Calculated properties

| formula | space group | system | experiment | theory | remark | result |
|---|---|---|---|---|---|---|
| BaAg2GeSSe3 | P1 | +2% uniaxial strain along [100] | - | GW (G₀W₀@r2SCAN) | - | calculated direct band gap 1.588 eV |
| Lu3H3I2ClBr3 | #8 | - | - | HSE06+D3(BJ) | - | calculated direct band gap 4.447 eV; directional harmonic mean hole mass ⟨1/m_h*⟩⁻¹ 1.171 m_0 |
| KAu2PSe4 | #23 | at a pressure of 6 GPa | - | DFT (LDA) | doubtful: the gap is so narrow that the bands may be crossed or inverted | calculated direct band gap 0.076 eV |
| B1 cadmium monoxide | - | - | smallest direct gap 2.3 eV (rock salt) | r2SCAN+D3(BJ) | doubtful: the gap is so narrow that the bands may be crossed or inverted | calculated direct band gap 1.541 eV |
| KMg4Sb3 | #166 | ε_biax = +1% in the (0001) plane | - | WC | - | calculated direct band gap 0.555 eV |
| In5As3Sb2 | #44 | - | InAs0.6Sb0.4 (random alloy without CuPt ordering, F-43m): band gap 0.12 eV (film, 13 K, photoluminescence) | HISS+SOC | - | calculated direct band gap 0.152 eV |
| Li2Al2SSe3 | #5 | - | - | hybrid DFT (HSE06) | - | calculated direct band gap 4.054 eV |
| LuTiNO2 | #24 | - | - | r2SCAN+rVV10 | - | calculated direct band gap 1.960 eV |
| discandium trisulfide | #12 | - | Sc2S3 (Fddd): band gap 2.8 eV | LAK | - | calculated direct band gap 2.131 eV |
| Ba2SrNb2O8 | #166 | - | - | hybrid DFT (HSE06) | - | calculated direct band gap 6.029 eV |
| ZnGeS2 | #156 | fixed ZnGeSe2 cell | - | DFT (LDA) | - | calculated direct band gap 1.641 eV |
| cubic caesium potassium antimonide | - | - | band gap 1.0 eV (cubic, p-type photocathode) | DFT (LDA) | - | calculated direct band gap 0.783 eV |
| B3P2Sb | #156 | - | - | HISS | - | calculated direct band gap 2.379 eV |
| CaGa2Se4 | I422 | - | - | hybrid DFT (HSE06) | - | calculated direct band gap 2.872 eV |
| KSrCO3F | #187 | ε_biax = -1% in the (0001) plane | unstrained KSrCO3F (P-6m2): optical gap 6.36 eV (single crystal, UV transmission cut-off wavelength) | GLLB-SC | - | calculated direct band gap 8.846 eV |
| CsBiIn2Br6 | R3 | - | - | evGW0@r2SCAN | - | calculated direct band gap 4.268 eV |